When monoclinic Pd1 S2 Se4 V2 in #12 is calculated with r2SCAN+rVV10, the E_f is -0.71 eV atom⁻¹.
When a (10-10)-oriented film of P1 Te2 Y3 (about 11 Å thick (on the ordered crystal's own axes), with Se for the outermost Te) is calculated with HISS, the D(E) averaged from about 0.2 eV below to about 0.2 eV above EF is 0.437 states/eV per atom.
When tetragonal Ga8 Sn1 in #139 is calculated with SevenNet-0 (machine-learned potential), the E_f is 0.03 eV atom⁻¹.
We ran GGA-PBEsol on tetragonal Ca1 Ge2 Pt1 Zn1 (100) in #119 (4.2 Å film) and found that its surface energy per unit area is 0.91 J m-2.
We ran LDA on a neutral selenium self-interstitial (Se_i) in rhombohedral Cd5 Hg3 S4 Se4 in #160 (48-atom cell, from the pure elements) (remark: doubtful: it includes the strain energy of another functional's geometry) and found that its E_f is 1.25 eV.
We ran r2SCAN+SOC on tetragonal Li2 Se4 Sn1 Sr1 (100) in #121 (3.5 Å film) and found that its electron affinity χ is 3.82 eV.
When a gold-for-palladium substitution (AuPd) in MoSi2-type Ti2Pd in #139 (1 in 9) is calculated with r²SCAN, the D(E) averaged from about 0.4 eV below to about 0.4 eV above EF is 0.714 states/eV per atom.
When BaCa2RuFe2O9 in P3m1 is calculated with HSE06 (remark: doubtful: it includes the strain energy of another functional's geometry), the mixing energy relative to Ba3RuFe2O9 and Ca3RuFe2O9 in the P-3m1 structure is 3.910 meV per atom.
When Lu substituting for Y (next to 4 P) in Y4AsP2 in P21/m (1 in 16) is calculated with rev-vdW-DF2, the D(E) averaged from about 0.4 eV below to about 0.4 eV above EF is 0.586 states/eV per atom.
We ran SevenNet-l3i5 (machine-learned potential) on a cobalt-for-platinum substitution (CoPt) in cubic Laves phase EuPt2 (1 in 16) and found that its substitution energy E_sub is 1.22 eV.
When the (311) surface of BaB6 in Pm-3m (6.4 Å film) is calculated with TASK, the vacuum work function is 2.96 eV. When BaB6 (Pm-3m) is measured, the work function is 3.5 eV (thermionic emission).
When La5ZrZn6Sn6 in P-31m (middle pair) is calculated with r²SCAN, the D(E) averaged from about 0.4 eV below to about 0.4 eV above EF is 0.371 states/eV per atom and the pair binding energy (negative = bound) is -0.308 eV.
When rhombohedral La1 Rb1 S2 (11-20) in #166 (6.4 Å film) is calculated with HSE06, the calculated band gap is 2.81 eV. In experiments on La1 Rb1 S2 (R-3m), the band gap is 3.84 eV (doped, band edge in photoluminescence excitation).
When a (001)-oriented film of ordered Ba0.5Sr0.5 (about 10 Å thick, with Ca for the outermost Sr) is calculated with LDA, the D(E) averaged from about 0.2 eV below to about 0.2 eV above EF is 1.329 states/eV per atom.
We ran HSE12s on tetragonal Ag1 Al2 V1 (110) in #123 (7.8 Å film) and found that its calculated band gap is 0.00 eV.
We ran sX-LDA on the (001) surface of TlO4Br in Pnma (3.8 Å film) and found that its calculated band gap is 5.16 eV.
We ran PET-MAD-S 1.6 (machine-learned potential) on monoclinic C3 La2 Mo2 (010) in #12 (3.4 Å film) and found that its surface energy per unit area is 1.57 J m-2.
When monoclinic Al2 As6 Ga3 In1 (100) in #5 (6.1 Å film) is calculated with HSE06, the VBM depth below vacuum is 5.59 eV.
We ran GGA-PBEsol on monoclinic Co1 V10 (100) in #12 (10.4 Å film) and found that its surface energy per unit area is 3.18 J m-2.
When cubic Fe1 Ir1 Ru1 Si1 (110) in #216 (6.2 Å film) is calculated with GGA-PBEsol, the magnetization M is 0.86 μ_B/atom.
When a neutral missing silver atom (VAg) (site 4 of 4) in triclinic Ag4 Al3 in #1 (28-atom cell) is calculated with HSE06, the D(E) averaged from about 0.4 eV below to about 0.4 eV above EF is 0.268 states/eV per atom.
When a tantalum-for-yttrium substitution (TaY) in trigonal Pt1 Sn1 Y1 in #157 (1 in 9) is calculated with MS-B86bl, the D(E) averaged from about 0.4 eV below to about 0.4 eV above EF is 0.334 states/eV per atom.
We ran r²SCAN on the (11-20) surface of RhAl3S6 in R-3 (9.0 Å film) and found that its calculated band gap is 0.72 eV.
We ran HSE06 on TbNi2P2 in I4/mmm and found that its D(E) averaged from about 0.2 eV below to about 0.2 eV above EF is 0.208 states/eV per atom, its spin polarisation near the Fermi level is 4.05 % and its maximum local spin moment is 6.048 Bohr magnetons.